Calculated properties

- indium gallium arsenide In2GaAs3 (P3m1): PET-OMat-S (machine-learned potential) formation energy -0.2 eV/atom
- titanium zirconium germanide TiZrGe (Cmcm): r²SCAN formation energy -0.7 eV/atom
- lead titanium iodide PbTiI6 (R3): LDA (remark: doubtful: it includes the strain energy of another functional's geometry) formation energy -1.1 eV/atom
- Si3C2Ge (P3m1): r²SCAN formation energy 0.2 eV/atom
- W2Te3S, sheet: SevenNet-0 (machine-learned potential) formation energy -0.4 eV/atom
- niobium titanium silicide NbTi3Si4 (Pm): LAK (remark: doubtful: it includes the strain energy of another functional's geometry) formation energy -0.7 eV/atom
- intermetallic Ru2FeBi (Fm-3m): GGA-PBE (remark: doubtful) formation energy 0.4 eV/atom
- Sn5GeSi10 (P2): PET-MAD-S 1.6 (machine-learned potential) formation energy 0.1 eV/atom
- MgSn3Zn2O6 (Pm): revPBE+D3(BJ) (remark: doubtful: it includes the strain energy of another functional's geometry) formation energy -1.3 eV/atom
- CdSiN2 (P-6m2): r²SCAN formation energy 0.7 eV/atom
- Ge3Sn (P3m1): PET-OMAD-S (machine-learned potential) formation energy 0.0 eV/atom
- silver fluoborate (Cmcm): r²SCAN formation energy -2.5 eV/atom
- iron cobalt sulfide FeCo3S8 (R-3): PET-OMat-S (machine-learned potential) formation energy -0.4 eV/atom
- zirconium titanium oxide Zr3TiO8 (P-43m): GGA-PBE (remark: doubtful: it includes the strain energy of another functional's geometry) formation energy -3.3 eV/atom
- WSSe, sheet: r²SCAN (remark: doubtful: it includes the strain energy of another functional's geometry) formation energy -0.7 eV/atom
- tungsten indium gallium carbide W2In2GaC (Amm2): GGA-PBEsol formation energy 0.4 eV/atom
- TaSbO5 (Cmcm): GGA-PBE formation energy -1.9 eV/atom
- Cs2AgAuI3Cl3 (Amm2), Amm2 atomic arrangement with 33% mixed pairs: r²SCAN (remark: doubtful: it includes the strain energy of another functional's geometry) formation energy -1.1 eV/atom
- lead cadmium sulfide PbCdS2 (P-6m2): r²SCAN+rVV10 formation energy -0.5 eV/atom
- SnSiC2 (P-4m2): r²SCAN+rVV10 formation energy 0.3 eV/atom
- Nb6AlSiC4 (P-6m2): GGA-PBE (remark: doubtful: it includes the strain energy of another functional's geometry) formation energy -0.6 eV/atom
- copper monochloride (Pm-3m): PBE+D3(BJ) formation energy 0.0 eV/atom [experimental value: CuCl (zincblende, F-43m): formation enthalpy = -134.7 kJ/mol (298 K)]
- Sn2SO3 (R-3m): GGA-PBEsol formation energy -1.2 eV/atom
- magnesium vanadium oxide MgV2O4 (Imma): GGA-PBE formation energy -2.4 eV/atom
- spinel ferrous orthotitanate (Fd-3m): r²SCAN (remark: doubtful: it includes the strain energy of another functional's geometry) formation energy -2.2 eV/atom [experimental value: formation enthalpy = -1497.4 kJ/mol (ulvospinel, 298.15 K)]
- sodium ferrate(VI) (Cmcm), spin-polarized, FM: r²SCAN formation energy -1.5 eV/atom [experimental value: Na2FeO4 (phase not stated): formation enthalpy = -251 kcal/mol]
- tungsten molybdenum vanadium sulfide WMo2VS8 (Pmm2): rev-vdW-DF2 formation energy -1.0 eV/atom
- barium zirconium tin oxide Ba3ZrSn2O9 (P4/mmm): GGA-PBEsol formation energy -2.7 eV/atom
- intermetallic ScPd (Pm-3m): MACE-MPA-0 (machine-learned potential) formation energy -0.9 eV/atom [experimental value: formation enthalpy = -178.6 kJ/mol, or -0.9255 eV/atom (powder, direct synthesis calorimetry)]
- GdGaOSe2 (Pca21): PBE+U formation energy -2.1 eV/atom
- cobalt mercury carbide Co3HgC (Pm-3m): GGA-PBE formation energy 0.2 eV/atom
- zirconium titanium carbide Zr3Ti3C4 (P3m1): GGA-PBE (remark: doubtful: it includes the strain energy of another functional's geometry) formation energy -0.7 eV/atom